Calculated properties

When SiO2 in P6322 is calculated with DFT (r2SCAN) (remark: without LO-TO splitting), the maximum zone-center phonon frequency (no LO-TO splitting) is 1269 1/cm. In experiments on SiO2 (rutile (stishovite), P42/mnm), the highest zone-centre phonon is 967 cm⁻¹ (Raman scattering).
We ran OFR2 on Al2MgO4 in Cmcm (+0.75% uniaxial strain along [100]) and found that its calculated E_g^dir is 5.338 eV.
When Cu3Ag2Ta in P4mm (at 8 GPa) is calculated with hybrid DFT (HSE06), the lowest optical phonon frequency at Γ (imaginary shown as negative) is 79.38 1/cm.
When RbO2Cl in Cmcm (-1% biaxial strain in the (001) plane) is calculated with DFT (r2SCAN), the ΔE vs. the undeformed cell is 0.543 meV atom⁻¹ and the half-trace of the in-plane stress tensor (compression negative) is -0.440 GPa.
We ran DFT (PBEsol) on Ca3N2 in P63/mmc and found that its E_f is -0.80 eV atom⁻¹. When Ca3N2 (Ia-3) is measured, the formation enthalpy is -439.3 kJ/mol (single crystal, 298 K).
When ordered Ga0.75Al0.25P0.5Sb0.5 in Pmm2 is calculated with DFT-LDA (remark: without LO-TO splitting), the maximum zone-center phonon frequency (no LO-TO splitting) is 398 1/cm.
When SnPb6Se7 in I4/mmm is calculated with DFT (r2SCAN), the E_f is -0.64 eV atom⁻¹.
We ran OFR2 on Ag2Cu3Ir in P-3m1 and found that its density of states within about 0.2 eV of the Fermi energy is 0.537 states/eV per atom.
We ran DFT (r2SCAN) on VRu2Si in Fm-3m (at 5 GPa) (remark: not the ground state) and found that its density of states within about 0.2 eV of the Fermi energy is 0.536 states/eV per atom, its average Fermi velocity is 2.185 10⁵ m/s, its spin polarization near the Fermi level is 99.11 % and its maximum atom-resolved spin moment is 1.023 Bohr magnetons.
We ran hybrid DFT (HSE06) on TiSrO3 in R-3 and found that its calculated E_g^dir is 5.448 eV. In experiments on TiSrO3 (cubic perovskite, Pm-3m), the smallest direct gap is 3.75 eV (Γ-Γ).
We ran DFT (r2SCAN) on SnLaZn in P4/nmm (on the lattice of MgLaSn) and found that its ρ(300 K) is 158.9 micro-ohm cm.
We ran DFT (r2SCAN) on Zn3Sn2Te5 in C2/m and found that its mass per unit volume is 6.643 g/cm3, its mean NN distance is 2.883 Å, its lattice constant a is 13.25 Å, its cell parameter along the b axis is 6.059 Å, its c is 9.366 Å and its β (conventional cell) is 134.5 deg.